| Compound | Space group | Functional | Result | expt. |
|---|---|---|---|---|
| HfMo2 | Fd-3m | PBEsol | lattice parameter a 7.496 Å | a = 7.562 Å (MgCu2 type) |
| cubic In2O3 | - | RPBE | lattice parameter a 10.381 Å | a = 10.118 Å (bcc cubic) |
| Al1 Pd2 | #62 | PBEsol | lattice parameter a 5.387 Å; unit-cell edge length b 4.051 Å; unit-cell edge length c 7.778 Å | - |
| EuVO4 | I41/amd | rev-vdW-DF2 | lattice parameter a 7.280 Å; unit-cell edge length c 6.391 Å | a = 7.241, c = 6.368 Å (zircon, 300 K, powder XRD) |
| stephanite (Ag5SbS4) | - | revPBE+D3 | lattice parameter a 7.768 Å; unit-cell edge length b 12.189 Å; unit-cell edge length c 8.212 Å | a = 7.873, b = 12.467, c = 8.583 Å (diffraction, on the paper's own axes) |
| orthorhombic TbMnO3 | - | BLYP | lattice parameter a 6.050 Å; unit-cell edge length b 7.420 Å; unit-cell edge length c 5.373 Å | a = 5.293, b = 5.838, c = 7.402 Å (orthorhombic perovskite, Pbnm setting, on the paper's own axes) |
| cubic perovskite KMnF3 | Pm-3m | B3LYP | lattice parameter a 4.233 Å | a = 4.184 Å (293 K, diffraction) |
| cubic Laves phase LaRu2 | - | PBE+D3 | lattice parameter a 7.627 Å | a = 7.763 Å (diffraction) |
| Dy1 O4 V1 | #141 | vdW-DF3-opt2 | lattice parameter a 7.130 Å; unit-cell edge length c 6.275 Å | a = 7.12, c = 6.29 Å (powder XRD) |
| Au1 I3 Rb1 | #12 | PBE | lattice parameter a 13.533 Å; unit-cell edge length b 8.082 Å; unit-cell edge length c 9.040 Å; angle β between lattice vectors a and c 115.73 deg | a = 13.447, b = 7.873, c = 8.767 Å (single crystal, 200 K, single-crystal X-ray diffraction, on the paper's own axes) |
| tetragonal SrWO4 | - | r2SCAN+D4 | lattice parameter a 5.424 Å; unit-cell edge length c 11.892 Å | a = 5.414, c = 11.93 Å (powder, X-ray diffraction) |
| 1T-TiS2 | #164 | BEEF-vdW | lattice parameter a 3.435 Å; unit-cell edge length c 6.217 Å | a = 3.405 Å (CdI2 type) |
| Ni5 Pr1 | #191 | vdW-DF3-opt2 | lattice parameter a 4.945 Å; unit-cell edge length c 3.940 Å | a = 4.95, c = 3.97 Å (Zn5Ca type) |
| SnF4 | I4/mmm | B3LYP | lattice parameter a 4.122 Å; unit-cell edge length c 8.511 Å | a = 4.048, c = 7.93 Å (SnF4 type) |
| In2 S6 Zn3 | #156 | r2SCAN+rVV10 | lattice parameter a 3.859 Å; unit-cell edge length c 18.157 Å | a = 3.87, c = 18.9 Å (diffraction) |
| spinel ZnSc2S4 | - | RPBE | lattice parameter a 10.658 Å | a = 10.491 Å (powder XRD) |
| PbCu2O2 | C2/c | r2SCAN0 | lattice parameter a 8.193 Å; unit-cell edge length b 8.399 Å; unit-cell edge length c 5.943 Å; angle β between lattice vectors a and c 132.42 deg | a = 8.223, b = 8.289, c = 6.015 Å (diffraction, on the paper's own axes) |
| Cu2 Ni1 Sn1 | #225 | optB86b-vdW | lattice parameter a 6.028 Å | a = 5.966 Å |
| AlB2-type ScB2 | #191 | HSE06 | lattice parameter a 3.136 Å; unit-cell edge length c 3.513 Å | a = 3.146, c = 3.517 Å (AlB2 type) |
| P-phase NaNbO3 | - | BEEF-vdW | lattice parameter a 5.600 Å; unit-cell edge length b 5.665 Å; unit-cell edge length c 15.666 Å | a = 5.514, b = 5.562, c = 15.55 Å (diffraction, on the paper's own axes) |
| YAG (Y3Al5O12) | - | rev-vdW-DF2 | lattice parameter a 12.052 Å | a = 12.016 Å |
| anatase (TiO2) | - | optB88-vdW | lattice parameter a 3.800 Å; unit-cell edge length c 9.589 Å | a = 3.784, c = 9.515 Å (anatase) |
| CuAu-I-type MnPt | - | OFR2 | lattice parameter a 2.781 Å; unit-cell edge length c 3.663 Å | a = 2.83, c = 3.665 Å (L1_0, primitive tetragonal cell) |
| ErPt2 Laves phase | - | OFR2 | lattice parameter a 7.561 Å | a = 7.575 Å (diffraction) |